Benchmark for Na3HoCl6 (P21/c)

Volume
- calculated, PET-OMat-S+D3(BJ) (machine-learned potential): 24.29 Å³/atom
- calculated, r2SCAN+rVV10: 24 Å³/atom
- calculated, PET-OMat-S (machine-learned potential): 26.02 Å³/atom
- calculated, DFT-PBEsol: 24.62 Å³/atom
- expt.: 25.39 Å³/atom (293 K, diffraction)